First-principles data

Q: What does HSEsol give for RbLiMg7Te6Se2 (P3m1)?
A: The magnetic moment is 0.00 μB per atom.

Q: What does r2SCAN give for MoHf3 (Fm-3m, #225)?
A: The magnetic moment is 0.24 μB per atom.

Q: What does r2SCAN give for TlSiTe3 (R-3)?
A: The magnetic moment is 0.00 μB per atom.

Task: estimate the r2SCAN+rVV10 result for the (100) surface plane of Ru3ThC (Pm-3m, #221).
Answer: surface energy 2.50 J/m²

Task: estimate the r2SCAN+U result for Cr2S3O12 (R-3, #148).
Answer: bulk modulus 64 GPa

Q: What does phonons at Γ and the response to a field (r2SCAN+rVV10) give for MgGe3Te4 (R3m, #160) (temperature: 600, bands: hse06, carriers: holes, doping: 19)?
A: The static permittivity, as AMSET was given it is 104.0 and the polar phonon's effective energy is 19 meV.

Q: What does r2SCAN+rVV10 give for In4Te2S (Pnnm, #58)?
A: The density is 6.00 g/cm³, the energy above competing phases is 34 meV/atom and the cohesive energy is 3.09 eV/atom.

Q: What does r2SCAN give for K3NaCaC3N6 (R-3m, #166)?
A: The magnetic moment is 0.00 μB per atom.

Q: What does r2SCAN+rVV10 give for the (100) surface plane of NO2F (Cc, #9)?
A: The surface energy is 0.15 J/m².

Task: estimate the PBEsol result for In2Au3Tb (P63/mmc, #194).
Answer: shear modulus 32 GPa and Young's modulus 86 GPa

Q: What does r2SCAN+rVV10 give for Ga (Fm-3m)?
A: The magnetic moment is 0.00 μB per atom.

Task: estimate the optB86b-vdW result for NaCl-type AgI.
Answer: volume 28.0 Å³ per atom
In the lab, AgI (P6mm) shows a volume of 34.45 Å³/atom (diffraction).